Computed values

CsRbHgTe in I$\bar{4}$m2 was studied in HSE06, where its calculated E$_{gap}$ equals 2.5 eV.
Na$_2$PbCdCl$_6$ in R3 (+1% uniaxial strain along [1-100]) was studied in OFR2, where its calculated E$_{gap}$ equals 3.6 eV.
h-boron nitride (+2.4% shear strain between [11-20] and [0001]) was studied in rVV10, where its calculated E$_{gap}$ equals 4.1 eV. When unstrained BN (hexagonal, P63/mmc) is measured, the band gap is 6.4 eV (approximate).
CdZn3Se3Te in P3m1 was studied in r²SCAN+D4, where its calculated E$_{gap}$ equals 0.3 eV.
GeZr$_4$S$_3$Se$_7$ in P3m1 was studied in optB88-vdW, where its calculated E$_{gap}$ equals 0.0 eV.
TaZrN$_2$ in P$\bar{6}$2m was studied in r2SCAN, where its calculated E$_{gap}$ equals 0.0 eV.
ordered AuSeBr$_{0.25}$Cl$_{0.75}$ in P1 was studied in LDA, where its calculated E$_{gap}$ equals 0.4 eV.
Within optPBE-vdW, Ag2Al2Se3S in C2 is found to have a calculated E$_{gap}$ of 1.3 eV.
BaAlInSe$_2$Te$_2$ in Ama2 was studied in HSE06, where its calculated E$_{gap}$ equals 2.5 eV.
Rb2AuF in R-3m was studied in TPSS, where its calculated E$_{gap}$ equals 2.2 eV.
ordered MnAl$_{0.5}$In$_{0.5}$ in P4/mmm was studied in r2SCAN, where its calculated E$_{gap}$ equals 0.0 eV.
ordered Cs$_{0.5}$Rb$_{0.5}$CaAs in P4mm (on the lattice of CsRbCa2P2) was studied in PBEsol, where its calculated E$_{gap}$ equals 1.5 eV.
HfSc$_3$Ta$_4$Ga$_4$ in I4mm was studied in HSE06, where its calculated E$_{gap}$ equals 0.0 eV.
Within HSE06, Sr$_2$PbO$_4$ (strontium orthoplumbate) in I4/mmm is found to have a calculated E$_{gap}$ of 2.6 eV. In experiments on Sr2PbO4 (orthorhombic Pbam), the band gap is 1.75 eV (powder, 300 K, UV-Vis diffuse reflectance).
Within HSE06, Pb$_3$Zn$_2$S$_3$Te$_2$ in R3m (on the lattice of Pb3Cd2S3Te2) (remark: doubtful: the cells may differ in a second way, such as a distortion that only some of them made, so their differences needn't come from the stated change) is found to have a calculated E$_{gap}$ of 0.7 eV.
Within r²SCAN-L, wurtzite zinc telluride is found to have a calculated E$_{gap}$ of 1.6 eV. In experiments on ZnTe (P63mc), the band gap is 2.3 eV (nanostructure, micro-photoluminescence of single nanowires at room temperature).
Within PBEsol, GaAl$_2$N$_3$ in Imm2 (at 3 GPa) is found to have a calculated E$_{gap}$ of 3.2 eV. In the lab, GaAl2N3 (alloy, P63mc) shows a band gap of 4.87 eV (film, optical transmittance and reflectance).
Within HSE06, YSeF in P63mc is found to have a calculated E$_{gap}$ of 3.5 eV.
Gd$_2$La$_2$O$_3$N in Pm was studied in HSE06, where its calculated E$_{gap}$ equals 0.0 eV.
Within B1WC, ZnHfN$_2$ in P3m1 (at 5 GPa) is found to have a calculated E$_{gap}$ of 3.4 eV.
Within vdW-DF3-opt1, AgCuHgPbTe$_4$ in I$\bar{4}$ is found to have a calculated E$_{gap}$ of 0.0 eV.
AgZn2InSe4 in I-42m (-3% biaxial strain in the (001) plane) was studied in SCAN0, where its calculated E$_{gap}$ equals 2.4 eV.
Within r²SCAN+D3(BJ), AlBP$_2$ in P3m1 is found to have a calculated E$_{gap}$ of 0.8 eV.
CdZn$_2$Se$_3$ in Imm2 (at 2 GPa) was studied in HSE06, where its calculated E$_{gap}$ equals 2.1 eV.